Crystal & Symmetry & System & Method & Remark & Result & lab value \\
\hline
K$_{2}$ZnTe$_{2}$ & C2/c & - & DFT-PBEsol & - & calculated widest gap near the Fermi level 2.033 eV; calculated gap between filled and empty levels 2.033 eV & K2ZnTe2 (Ibam): band gap 3.0 eV (powder, optical) \\
zinc telluride (ZnTe) & P$\bar{3}$m1 & neutral V$_\text{Te}$, calculated in a cell of 36 atoms & rVV10 & - & calculated widest gap near the Fermi level 0.874 eV; calculated gap between filled and empty levels 0.874 eV & undoped ZnTe (cubic, F-43m): band gap 2.25 eV (300 K) \\
InPS$_{2}$Se$_{2}$ & P1 & Y$_\text{In}$, substituted fraction x = 1/6 & DD-r2SCANH & - & calculated widest gap near the Fermi level 3.309 eV; calculated gap between filled and empty levels 3.309 eV & - \\
hexagonal BiPO4 & P3121 & As substituting for P, 1 in 6 & DFT-PBEsol & - & calculated widest gap near the Fermi level 3.885 eV; calculated gap between filled and empty levels 3.885 eV & undoped BiPO4 (P21/c): band gap 3.92 eV (powder, diffuse reflectance) \\
KCuTe & P6$_{3}$/mmc & - & r2SCAN+rVV10 & - & calculated widest gap near the Fermi level 1.117 eV; calculated gap between filled and empty levels 1.117 eV & - \\
KSrRhH$_{6}$ & F$\bar{4}$3m & Ir$_\text{Rh}$, substituted fraction x = 1/8 & AK13 & - & calculated widest gap near the Fermi level 3.999 eV; calculated gap between filled and empty levels 3.999 eV & - \\
In$_{7}$AlSb$_{8}$ & Amm2 & - & DFT-HSE06 & - & calculated widest gap near the Fermi level 0.477 eV; calculated gap between filled and empty levels 0.477 eV & - \\
Ga2AlP3 & P3m1 & Zn substituting for Al (site 1 of 2), 1 in 8 & DFT-PBEsol & - & calculated widest gap near the Fermi level 1.388 eV; calculated gap between filled and empty levels 0.000 eV & - \\
Ba4PBiO & I4mm & Se substituting for Bi, 1 in 5 & DFT-HSE06 & - & calculated widest gap near the Fermi level 1.182 eV; calculated gap between filled and empty levels 0.000 eV & - \\
Hg$_{5}$Zn$_{2}$Se$_{7}$ & P1 & S$_\text{Se}$ (site 2 of 4), substituted fraction x = 1/14 & B3LYP & - & calculated widest gap near the Fermi level 0.699 eV; calculated gap between filled and empty levels 0.699 eV & - \\
Li2In2STe3 & C2 & Ge substituting for In, 1 in 8 & DFT-HSE06 & - & calculated widest gap near the Fermi level 1.057 eV; calculated gap between filled and empty levels 0.000 eV & - \\
LaCu3S3 & R-3 & Ti substituting for La, 1 in 4 & r2SCAN+D3(BJ) & - & calculated widest gap near the Fermi level 0.546 eV; calculated gap between filled and empty levels 0.546 eV & - \\
chalcopyrite silver gallium selenide & I$\bar{4}$2d & - & DFT-HSE06 & - & calculated widest gap near the Fermi level 1.406 eV; calculated gap between filled and empty levels 1.406 eV & band gap 1.7 eV (optical absorption edge) \\
BaWN$_{3}$ & C2/m & - & evGW0@r2SCAN & - & calculated widest gap near the Fermi level 2.136 eV; calculated gap between filled and empty levels 2.136 eV & - \\
Cl₆K₂NaSb & #146 & - & DFT-HSE06 & - & calculated widest gap near the Fermi level 4.196 eV; calculated gap between filled and empty levels 4.196 eV & - \\
Ba4Hf3O10 & I4/mmm & - & GW (G₀W₀@PBEsol) & - & calculated widest gap near the Fermi level 4.987 eV; calculated gap between filled and empty levels 4.987 eV & - \\
CdZn$_{3}$S$_{3}$Se & Pma2 & neutral V$_\text{Se}$, calculated in a cell of 32 atoms & DFT-PBEsol & - & calculated widest gap near the Fermi level 1.968 eV; calculated gap between filled and empty levels 1.968 eV & - \\
CsKMgPb & P21/m & - & DFT-HSE06 & - & calculated widest gap near the Fermi level 0.298 eV; calculated gap between filled and empty levels 0.298 eV & - \\
Ba$_{3}$Sn$_{2}$O$_{7}$ & P2/m & K$_\text{Ba}$ (8-fold site), substituted fraction x = 1/6 & DFT-PBEsol & doubtful: it relaxed to a cell whose proportions differ from the given one's by over 8% & calculated widest gap near the Fermi level 1.874 eV; calculated gap between filled and empty levels 0.000 eV & - \\
MgInGaTe4 & I-4 & neutral Ga-on-In antisite, 35-atom cell & B1WC & - & calculated widest gap near the Fermi level 2.197 eV; calculated gap between filled and empty levels 2.197 eV & - \\
ZnInPS & R3m & - & DFT-HSE06 & - & calculated widest gap near the Fermi level 1.697 eV; calculated gap between filled and empty levels 1.697 eV & - \\
magnesium oxide (MgO) & - & - & DD-RSH-CAM & - & calculated widest gap near the Fermi level 8.573 eV; calculated gap between filled and empty levels 8.573 eV & band gap 7.8 eV (direct) \\
rhombohedral aluminum carbide & - & Na$_\text{Al}$ (1-fold site), doped with 6.25% sodium & DFT-HSE06 & doubtful: the moment doesn't fit the electron count, so bands are partly filled on this k-mesh & calculated widest gap near the Fermi level 1.552 eV; calculated gap between filled and empty levels 0.000 eV; net spin moment of the cell 1 μB; largest spin moment on one atom 0.333 μB & undoped Al4C3 (R-3m): band gap 3.0 eV (approximate value) \\
Cd$_{6}$SSe$_{2}$Te$_{3}$ & Pmm2 & neutral S$_\text{i}$, calculated in a cell of 24 atoms & evGW@r2SCAN & - & calculated widest gap near the Fermi level 1.517 eV; calculated gap between filled and empty levels 1.517 eV & - \\